Al1 Nb2 O8 Sc1 (space group C222) was studied in mBJ (remark: doubtful), where its electron effective mass m* equals 0.64 m_e.

Within PBEsol, the monoclinic CoGe (100) surface (thickness t = 17.1 Å) is found to have a ⟨d_NN⟩ of 2.355 Å, a height difference between the highest and lowest nuclei in the film of 15.76 Å and a separation of the closest pair of atoms of 2.282 Å.

ordered Ge0.125Si0.875 (space group P3m1) was studied in PBEsol, where its cell parameter a equals 3.852 Å and its unit-cell parameter c equals 12.72 Å.

Within PET-MAD-S 1.6 (machine-learned potential), Cd4 La1 (space group Fmmm) is found to have a mean atomic volume of 25.0 Å^3/atom.

The (100) surface of stishovite (SiO2) (space group P42/mnm) (4.2 Å film) was studied in optB88-vdW, where its E_surf equals 1.57 J m-2. Experiment gives SiO2 (amorphous) a mean surface energy of 0.26 J/m² (siloxane (Si-O-Si) surface).

Within HSE06@PBE, ordered Cd0.5Mg0.25Zn0.25Se0.375Te0.625 (space group Pm) is found to have a calculated VBM–CBM gap of 1.44 eV.

the Ge2 Ni1 Pd1 (100) surface (space group Pmn21) (thickness t = 3.5 Å) was studied in LDA (remark: doubtful: it includes the strain energy of another functional's geometry), where its E_surf equals 1.41 J m-2.

As replacing S (next to 3 In) in ordered In0.25Ga0.75Se0.5S0.5 (space group P3m1) (1/8 substitution) was studied in LDA (remark: doubtful), where its total spin magnetic moment of the cell equals 0.207 μB and its maximum atom-resolved spin moment equals 0.115 μB.

Within PBEsol, the (010) surface of FeCoB2 (space group Pmc21) (7.8 Å film) is found to have a work function Φ of 4.76 eV.

A (001) thin film of Au1 Ga1 (thickness ~13 Å, Al replacing the outermost Ga atoms) was studied in LDA, where its calculated VBM–CBM gap equals 0.00 eV.

Within PBE+D3(BJ), the (110) surface of zinc-blende GaP (space group F-43m) (7.7 Å film) is found to have an ionisation energy of 5.33 eV. In the lab, it shows an ionisation energy of 6.01 eV ((110) face).

C1 N4 Ta2 V3 (space group I4/mmm) was studied in PBE, where its DOS within ~0.2 eV of E_F equals 0.617 states/eV per atom.

Within LDA, neutral Ni on the Hf site (site 2 of 2) in Hf4 Ni4 Pb1 Si3 (space group P-43m) (vs. pure elements, 24 atoms/cell) (remark: doubtful: it includes the strain energy of another functional's geometry) is found to have an energy of formation of 4.24 eV.

Within LAK, a sheet of Sn3ZnO4 (space group Pmm2) (2 layers) (remark: doubtful) is found to have an electron affinity χ of 2.73 eV.

alpha-SnO (space group P4/nmm) was studied in optB88-vdW, where its calculated smallest direct gap equals 1.912 eV. Measurements on it find a smallest direct gap of 2.27 eV.

CdHgZn3S5 (space group R3m) was studied in Stillinger-Weber (force field), where its Voigt–Reuss–Hill shear modulus equals 31.71 GPa, its Hill-averaged Young's modulus equals 84.52 GPa, its elastic stiffness coefficient c11 equals 134.6 GPa, its elastic stiffness coefficient c12 equals 61.53 GPa, its elastic stiffness coefficient c13 equals 58.47 GPa and its elastic stiffness coefficient c33 equals 130.9 GPa.

A sheet of Ge4Te3Se was studied in LDA, where its electron affinity χ equals 3.65 eV.

A neutral C vacancy (next to 2 Nb and 4 Ta) in TaNb2C3 (space group I4/mmm) (30-atom cell, from the pure elements) was studied in PET-OMAD-S (machine-learned potential), where its energy of formation equals 0.29 eV.

Within HSE06@PBE, a sheet of MgSn3O4 (space group Pmm2) (1 layer) is found to have a calculated smallest direct gap of 3.542 eV.

Within PBE, the Au1 Pd1 (11-20) surface (space group R-3m) (thickness t = 10.1 Å) is found to have a ⟨d_NN⟩ of 2.793 Å, a height difference between the highest and lowest nuclei in the film of 8.546 Å and a separation of the closest pair of atoms of 2.748 Å.

Within PBE, vanadium replacing Ti in FeB-type TiSi (space group Pnma) (doped with 6.25% vanadium) is found to have a cell parameter a of 6.510 Å, a lattice constant b of 3.642 Å, a unit-cell parameter c of 4.999 Å, a ⟨d_NN⟩ (dopant site, 7-fold coordination) of 2.593 Å and a ΔV_atom/V_atom of -0.745 %.

MgPbO2 (space group P4mm) was studied in LDA (remark: doubtful: it includes the strain energy of another functional's geometry), where its formation energy from the elements equals -1.93 eV atom⁻¹.

the ordered Sn0.25Si0.25Ge0.5 (100) surface (space group Pmn21) (10.3 Å thick hydrogen-passivated film) was studied in r2SCAN, where its ionisation energy equals 4.61 eV.

An ultrathin sheet of Bi1 Cl1 Te1 (space group P63mc) (layer count 2) was studied in HSE06@PBE (remark: doubtful), where its ionisation energy equals 7.17 eV.